Calculated properties

At the LDA level, In2GaP3 in #8 (-0.5% (001) biaxial strain) shows an orientationally averaged effective hole mass (harmonic average) of 0.156 m_e, a strain-induced change in total energy of 0.621 meV atom⁻¹ and a mean in-plane stress σ_∥ (positive = tensile) of -0.811 GPa.
At the PW91 level, rhombohedral KNbO3 (remark: without LO-TO splitting) shows a top zone-centre optical mode of 576 1/cm. Measurements on it find a highest zone-centre phonon of 600 cm⁻¹ (A1(TO) frequency).